DFT results

Compound  Space group  Case  Theory  Remark  Result  lab value
tetragonal SnZr2  I4/mmm  -  r²SCAN+rVV10  -  density of states within about 0.2 eV of the Fermi energy 0.531 states/eV per atom; ⟨vF⟩ 2.980 10⁵ m/s  -
hexagonal AlNb5C2  P-6m2  -  PBEsol  -  density of states within about 0.2 eV of the Fermi energy 0.591 states/eV per atom  -
Al4Sb3As  R-3m  at 6 GPa  r2SCAN  without LO-TO splitting  ω_max(Γ) 314 1/cm  -
tetragonal CuPdTi  I4mm  constrained to the HfPdCu lattice  LDA  -  density of states within about 0.2 eV of the Fermi energy 0.690 states/eV per atom; ⟨vF⟩ 2.657 10⁵ m/s  -
GeC2N4  Pn-3m  -  PET-MAD-S 1.6+D3(BJ) (machine-learned potential)  -  mean atomic volume 22.7 Å³ per atom  -
triclinic NaKI2Cl4  P-1  -  PET-MAD-S 1.6 (machine-learned potential)  -  θD from elastic constants 136.0 K  -
Hg4ZnS5  I-4m2  +0.5% uniaxial strain along [100]  vdW-DF-cx  -  mean atomic volume 24.0 Å³ per atom  -
monoclinic ZrLi2O3  C2/c  -  HSE06  -  calculated Eg^dir 6.377 eV  smallest direct gap 5.5 eV (powder, UV-vis diffuse reflectance)
Mg2GeO4  Cmc21  at 5 GPa  BLYP  -  mean atomic volume 9.7 Å³ per atom  Mg2GeO4 (Fd-3m) at ambient pressure: volume 10.01 Å³/atom (diffraction)
tetragonal AuLa2LiO2Te2  P-4m2  -  HISS  -  calculated bandgap energy 2.30 eV  -
cubic AuMoFr2I6  Fm-3m  -  PBEsol  -  mean atomic volume 37.8 Å³ per atom  -
monoclinic ordered SiS0.5Te1.5  Cm  -  r²SCAN+D3(BJ)  -  mean atomic volume 33.1 Å³ per atom  -
orthorhombic ordered Hg0.75Zn0.25Te  Amm2  under 2 GPa pressure  HISS  -  mean atomic volume 31.7 Å³ per atom  -
tetragonal NiCoBaAs2  I-4m2  -  LDA  -  density of states within about 0.2 eV of the Fermi energy 1.018 states/eV per atom; spin polarization around the Fermi energy -13.65 %; maximum atom-resolved spin moment 0.389 μB  -
tetragonal Ru3Sc2Ta  P4/mmm  -  PBEsol+DMFT  -  largest persistent d-electron local moment in the paramagnet 0.057 μB; largest instantaneous d-shell moment m_inst 1.461 μB; effective mass enhancement 1.063  -
Y3MgPt4Sb4  P-43m  -  HSE06  doubtful: it includes the strain energy of another functional's geometry  energy of mixing ΔE_mix (reference states: MgPtSb and YPtSb, both in space group F-43m) 31.69 meV per atom  -